First-principles data

crystal; space group; case; functional; remark; result; measured
AlSb (aluminium antimonide); -; (110) face, film thickness 6.5 Å; PET-OMat-S (machine-learned potential); -; surface energy 0.55 J/m2; -
Pt₃In₂; P6₃/mmc; -; PW91; -; density of states within about 0.4 eV of the Fermi level 0.204 states/eV per atom; -
ordered In₀.₅Al₀.₅Sb; I-42d; Te incorporated on the Sb sublattice, site fraction 1/16; PBEsol; -; "lattice constant a 6.430 Å; lattice constant c 12.49 Å; mean distance from the doped site to its 4 nearest neighbours 2.850 Å; change in volume per atom 1.374 %"; -
ZrTi₂N₃; Immm; -; r2SCAN; -; formation energy -1.89 eV/atom; -
TiNi (titanium nickelide); P4/mmm; -; PBE; -; "density of states within about 0.4 eV of the Fermi level 1.406 states/eV per atom; Drude plasma energy (mean over directions) 5.788 eV; Drude plasma energy (in the basal plane) 5.709 eV; Drude plasma energy (along c) 5.944 eV; resistivity times mean free path, ρλ (mean over directions) 5.320 10⁻¹⁶ Ω m²; resistivity times mean free path, ρλ (in the basal plane) 5.429 10⁻¹⁶ Ω m²"; -
Sr2NiMoO6; I4/m; -; PBE; -; largest spin moment on one atom 1.703 μB; ordered moment = 1.92 μB (for Ni, 2 K, neutron powder diffraction)
Sn₂Si₄C₃Ge₃; P3m1; neutral C vacancy (site 2 of 3), pure-element reservoirs, 36-atom supercell; LDA; doubtful: it includes the strain energy of another functional's geometry; formation energy 0.15 eV; -
MnZnOS; P3m1; (11-20) face, film thickness 5.5 Å; PBE; -; surface energy 0.45 J/m2; -
ordered In₀.₇₅Al₀.₂₅P₀.₇₅Sb₀.₂₅; Aem2; -; PET-MAD-S 1.6 (machine-learned potential); -; "shear modulus (Hill average) 29.96 GPa; Young's modulus (Hill average) 77.24 GPa; highest zone-centre vibration of the computed cell 409.2 cm⁻¹"; -
ordered Ti₀.₅Zr₀.₅SSe; P-3m1; neutral interstitial O atom, 24-atom supercell; r2SCAN+rVV10; -; largest shift of a host atom 1.093 Å; -
loellingite iron diarsenide; -; (010) face, film thickness 15.0 Å; PET-OMat-S (machine-learned potential); -; surface energy 1.13 J/m2; -
In6AlGaN8; Cm; -; GFN1-xTB (tight binding); -; highest zone-centre vibration of the computed cell 387.2 cm⁻¹; -
ordered In₀.₆Al₀.₄P₀.₆As₀.₄; Cm; (010) face, film thickness 8.2 Å; HSE06@PBE; -; electron affinity 3.72 eV; -
ordered In₀.₅Ga₀.₅Se; R3m; free-standing 2D crystal, thickness 1 layer; PBE+D3(BJ); -; cleavage energy 0.30 J/m2; -
CoNiCu; Imm2; (010) face, film thickness 8.8 Å; PBEsol; -; surface energy 2.41 J/m2; -
C49 titanium disilicide; -; (001) face, film thickness 5.4 Å; PBE; -; calculated band gap 0.00 eV; bulk TiSi2 (C49, Cmcm): band gap = 0 eV (metallic, no gap)